{"formula": "Au1 In1 O6 P2", "sg": "No. 5", "xc": "PBE+D3(BJ)", "density [g/cm^3]": 5.300, "average nearest-neighbor distance [Å]": 1.664, "unit cell dimension a [Å]": 5.501, "unit-cell parameter b [Å]": 9.245, "unit-cell parameter c [Å]": 5.818, "lattice angle β of the conventional cell [degrees]": 95.85}
{"formula": "B2 LuAu", "sg": "No. 221", "xc": "AM05", "c44 [GPa]": 55.70, "polycrystalline Poisson's ratio ν (Hill average)": 0.319, "polycrystalline longitudinal elastic wave velocity vl [km/s]": 3.471, "polycrystalline transverse sound velocity [km/s]": 1.788, "elastic-constant Debye temperature TD [K]": 216.1}
{"formula": "theta-Al2O3", "sg": "C2/m", "case": "+3% biaxial strain in the (001) plane", "xc": "GGA-PBE", "first-shell O bond distance (max.) [Å]": 2.065, "lattice strain Δd/d0 of the (001) planes [%]": -1.290}
{"formula": "Cr1 F6 Nb1", "sg": "No. 139", "case": "biaxially strained by +1.5% in the (001) plane", "xc": "GGA-PBE", "mean atomic volume [Å³ per atom]": 18.1, "experiment": "unstrained Cr1 F6 Nb1 (I4/mmm): volume = 16.22 Å³/atom (293 K, diffraction)"}
{"formula": "Cl1 Mg2 P1", "sg": "No. 160", "case": "biaxially strained by -1.2% in the (0001) plane", "xc": "HSE06@PBE", "theoretical minimum vertical band gap [eV]": 1.008}
{"formula": "Ba4 O15 Pb1 Sn5", "sg": "No. 123", "case": "biaxially strained by -1% in the (001) plane", "xc": "GGA-PBE", "mean atomic volume [Å³ per atom]": 14.4}
{"formula": "Hf3 N8 Sn3", "sg": "No. 174", "xc": "r²SCAN", "formation energy [eV per atom]": -0.74}
{"formula": "GaS (gallium monosulfide)", "case": "2D form", "xc": "HSE06@PBE", "valence band maximum below the vacuum level [eV]": 6.80}